DFT results

Measurements on unstrained Cs2O (R-3m) find a smallest direct gap of 2.2 eV (powder, 4.2 K, optical absorption). Calculations on anti-CdCl2-type Cs2O in R-3m (-1.2% biaxial strain in the (0001) plane) with MS2 yield a theoretical minimum vertical band gap of 1.633 eV.